First-principles data

At the r2SCAN+rVV10 level, rhombohedral NbSiCSn [R3m, no. 160] shows a volume of 17 Å³/atom.

At the HSE06@PBE level, In2BN3 [Cmc21] shows a calculated smallest direct gap of 2.092 eV.

At the r2SCAN level, orthorhombic ZrMo2N3 [Immm, no. 71] shows a density of 8.221 g/cm³, a mean distance to the nearest neighbour of 2.149 Å, a lattice constant a of 3.105 Å, a lattice constant b of 4.366 Å, a lattice constant c of 9.688 Å and a mean distance from the Mo site to its 6 nearest neighbours of 2.249 Å.

At the PBE level, monoclinic Co3PtNi8 [C2/m, no. 12] shows a net magnetic moment of 0.9 μB/atom.

According to MACE-MPA-0+D3(BJ) (machine-learned potential), tetragonal AuI (gold(I) iodide) [P4_2/ncm, no. 138] has a volume of 32 Å³/atom. Experimentally, AuI (P42/ncm) has a volume of 32.48 Å³/atom (diffraction).

At the r2SCAN+D3(BJ) level, rhombohedral SbBiSe2Te [R3m, no. 160] shows a lowest optical phonon at the zone centre (negative if imaginary) of 40.82 cm⁻¹.

At the r2SCAN+rVV10 level, orthorhombic CoNiSi2 [Pmn2_1, no. 31] shows a density of states within about 0.2 eV of the Fermi level of 0.292 states/eV per atom.

According to PBE+D2, orthorhombic ZrSi (zirconium monosilicide) [Cmmm, no. 65] (remark: doubtful: it relaxed to a cell whose proportions differ from the given one's by over 8%) has a formation energy of -0.5 eV/atom. Experimentally, ZrSi (FeB type, Pnma) has a formation enthalpy of -37 kcal/mol (298 K).

At the PBE level, monoclinic PdNi3Si4 [Pm, no. 6] (uniaxially strained by -0.5% along [100]) shows a longest distance from Ni to its first shell of neighbours of 2.788 Å and a mean transverse strain of 0.162 %.

According to SevenNet-0 (machine-learned potential), orthorhombic Pb3CdSn2Se6 [Cmmm, no. 65] has a lowest optical phonon at the zone centre (negative if imaginary) of -64.25 cm⁻¹.

According to HSE06, tetragonal ordered Cd0.2Zn0.8Se [I-4m2, no. 119] has a calculated smallest direct gap of 2.029 eV. In the lab, Cd0.2Zn0.8Se (alloy, zincblende, F-43m) shows a band gap of 2.37 eV (film, 300 K, spectroscopic ellipsometry).

At the PET-MAD-S 1.6 (machine-learned potential) level, Li2TaNbO6 [R3] (at 9 GPa) shows a volume of 10 Å³/atom.

According to PET-OMat-S (machine-learned potential), theta-tantalum nitride [P-6m2, no. 187] (uniaxially strained by +2.4% along [0001]) has a lowest optical phonon at the zone centre (negative if imaginary) of 486.4 cm⁻¹.

At the rev-vdW-DF2 level, orthorhombic ordered Ge0.25Si0.75C [Pmm2, no. 25] (1 GPa) shows a volume of 11 Å³/atom.

According to LDA, rhombohedral Ag3CuCl2Br2 [R-3m, no. 166] (1 GPa) has a volume of 19 Å³/atom.

According to SevenNet-l3i5+D3(BJ) (machine-learned potential), rhombohedral MgI2 (magnesium iodide) [R-3m, no. 166] (-1.6% equibiaxial strain in (0001)) has a lowest optical phonon at the zone centre (negative if imaginary) of 58.49 cm⁻¹.